DFT results

* intermetallic MgIn$_2$Ga$_9$ (P4/mmm), Ge atom occupying an In lattice site, 1 in 8: DFT (PBEsol) lattice constant a 4.074 Å, lattice parameter c 13.75 Å, mean dopant–neighbour distance over the 12 closest atoms 2.994 Å, relative change in volume per atom -0.495 %
* Sc4Ir7Ge6 (Im-3m), Zn substituting for Ge, 1 in 12: hybrid DFT (HSE06) ΔE$_{sub}$ 1.24 eV
* calcium mercury bromide Ca$_2$HgBr$_6$ (C2/m), 2D sheet, 4 layers: HSE12s+SOC electron affinity (EA) 4.74 eV
* strontium platinum gold arsenide Sr$_2$Pt$_3$AuAs$_4$ (P$\bar{4}$m2): HSEsol density of states within about 0.4 eV of the Fermi energy 0.305 states/eV per atom
* rubidium hexabromotellurate (I4/m): HSEsol computed band-gap energy 2.79 eV [experimental value: Rb2TeBr6 (Fm-3m): optical gap = 2.07 eV (powder, UV-visible absorption edge)]
* MnFe2Si (Fm-3m), Co substituting for Fe, 1 in 16: WC (remark: doubtful: it includes the strain energy of another functional's geometry) ΔE$_{sub}$ -0.21 eV
* lanthanum copper aluminum silicide La$_2$CuAl$_6$Si$_4$ (R$\bar{3}$m): DFT (PBEsol) density of states within about 0.4 eV of the Fermi energy 0.304 states/eV per atom
* rubidium iron gallium fluoride RbFeGaF$_6$ (P312): DFT (PBEsol) largest single-site spin moment (m$_{max}$) 3.529 μB
* Cu3Sn (P63/mmc), Be substituting for Sn, 1 in 6: mBEEF density of states within about 0.4 eV of the Fermi energy 0.279 states/eV per atom
* zirconium niobium aluminum carbide ZrNb$_3$Al$_2$C$_2$ (P3m1): optB88-vdW density of states within about 0.2 eV of the Fermi energy 0.401 states/eV per atom
* intermetallic RuIr$_5$ (Cmmm): hybrid DFT (HSE06) density of states within about 0.4 eV of the Fermi energy 0.665 states/eV per atom
* Y$_3$CBi (P4/mbm): PET-OMAD-S (machine-learned potential) (remark: doubtful) elastic tensor component C$_{44}$ 47.80 GPa, ν (Hill average) 0.208, longitudinal wave speed c$_L$ in a polycrystal 4.627 km/s, polycrystalline shear wave velocity 2.810 km/s, Debye temperature from elastic wave velocities 325.3 K
* potassium lithium scandium chloride K$_2$LiScCl$_6$ (I4/m), (100) facet, 6.9 Å film: r2SCAN+rVV10 computed band-gap energy 4.40 eV
* hafnium zirconium germanide HfZrGe (P$\bar{6}$2m): SG4 (remark: doubtful: it includes the strain energy of another functional's geometry) formation enthalpy -0.72 eV atom⁻¹
* sodium mercury selenide Na$_2$HgSe$_2$ (I4/mmm): hybrid DFT (HSE06) formation enthalpy -0.84 eV atom⁻¹
* strontium zinc tantalate (P$\bar{3}$m1): hybrid DFT (HSE06) lattice constant a 5.675 Å, lattice parameter c 6.989 Å, density 7.105 g/cm³, mean nearest-neighbor separation 2.132 Å, average distance from Ta to its 6 nearest neighbors 1.979 Å
* SnGeTe2 (C2), neutral Ge-on-Sn antisite (site 3 of 3), 36-atom cell: PBE0 computed largest energy gap near the Fermi level 1.305 eV, computed energy of the lowest unoccupied state relative to the highest occupied state 1.305 eV
* intermetallic Co$_3$Pt$_3$Ni (11$\bar{2}$0) (R3m), 6.6 Å film: MACE-MPA-0 (machine-learned potential) surface formation energy 2.09 J/m²
* Co$_4$P$_4$Te$_3$Se (Pc): DFT (PBEsol) formation enthalpy -0.44 eV atom⁻¹
* SrSbO$_2$Cl (100) (Cmcm), 11.3 Å film: DFT (r2SCAN) computed lowest direct bandgap 2.246 eV
* nickel orthosilicate spinel, Ag atom occupying a Ni lattice site, 1 in 8: r2SCAN+rVV10 (remark: doubtful: the moment doesn't fit the electron count, so bands are partly filled on this k-mesh) net μ$_{spin}$ per cell 14.88 μB, largest single-site spin moment (m$_{max}$) 1.665 μB
* Sc$_2$SbSe (001) (Pnma), 13.4 Å film: optB88-vdW (remark: doubtful: it includes the strain energy of another functional's geometry) surface formation energy 1.39 J/m²
* HgAsP (11$\bar{2}$0) (R3m), 5.2 Å film: DFT (r2SCAN) ionization energy 5.15 eV
* intermetallic CoNiCu$_4$ (11$\bar{2}$0) (R$\bar{3}$m), 3.8 Å film: DFT (r2SCAN) density of states within about 0.2 eV of the Fermi energy 0.536 states/eV per atom, DOS spin polarization near E$_F$ -32.99 %, largest single-site spin moment (m$_{max}$) 1.893 μB